Compound & Symmetry & System & Functional & Remark & Volume [Å³ per atom] & experiment \\
\hline
CsRbAlInO4 & P2/m & - & SevenNet-0 (machine-learned potential) & - & 15.4 & - \\
AgHgPSe4 & Pc & - & r2SCAN & - & 25.5 & - \\
Sn3MgSSe3 & R3m & - & r2SCAN & - & 25.3 & - \\
FeAl & Imma & +3% biaxial strain in the (001) plane & HSE06 & doubtful: it relaxed to a cell whose proportions differ from the given one's by over 8% & 13.8 & unstrained FeAl (Pm-3m): volume = 12.32 Å³/atom (diffraction) \\
SiSe2 & I-42d & - & WC & - & 25.3 & SiSe2 (Ibam): volume = 28.28 Å³/atom (diffraction) \\
CuRhSe2 & R-3m & - & r2SCAN & - & 17.1 & - \\
NaCu2PSe3S & Cm & - & PBEsol & - & 20.8 & - \\
Pt2RhAl & P4/mmm & - & HSE06 & - & 14.2 & - \\
Au2AgZn & P4/mmm & - & HSE12s & - & 16.8 & - \\
Ta3W3N4 & P4mm & - & PET-OMat-S (machine-learned potential) & - & 11.9 & - \\
Pt2AgCu3 & P4/mmm & - & EAM (force field) & doubtful: it relaxed to a cell whose proportions differ from the given one's by over 8% & 13.4 & - \\
Ni2PbO4 & Fd-3m & - & SevenNet-0 (machine-learned potential) & - & 12.4 & - \\